First-principles data

| crystal | symmetry | case | functional | remark | result | experiment |
|---|---|---|---|---|---|---|
| B2NP | Cmm2 | at 6 GPa | PBE+D3(BJ) | without LO-TO splitting | highest phonon wavenumber at q = 0 (without LO–TO splitting) 1263 cm-1 | - |
| K6NCl3 | Fm-3m | - | PBEsol | - | atomic volume 35.2 Å³ per atom | - |
| LuScSi2O7 | C2/c | - | LDA | doubtful | directionally averaged hole effective mass (harmonic mean) 2.742 m_e | - |
| BaSr2Zr3O9 | P4/mmm | - | AM05 | - | effective mass of electrons 0.48 m_e | - |
| ordered LaCl1.5I1.5 | Amm2 | ε_[100] = +1.5%, uniaxial | r²SCAN+D4 | - | calculated minimum direct energy gap 2.291 eV | - |
| fluorite-type CoSi2 | Fm-3m | - | vdW-DF-cx | - | atomic volume 12.8 Å³ per atom | volume 12.87 Å³/atom (diffraction) |
| Rb2TeO3 (rubidium tellurite) | C2/m | - | PBEsol | - | atomic volume 23.1 Å³ per atom | volume 22.73 Å³/atom (diffraction) |
| ordered Mg0.5Zn0.5Se | Cm | ε_[001] = -1.2%, uniaxial | PBEsol | - | calculated electronic band gap 1.73 eV | - |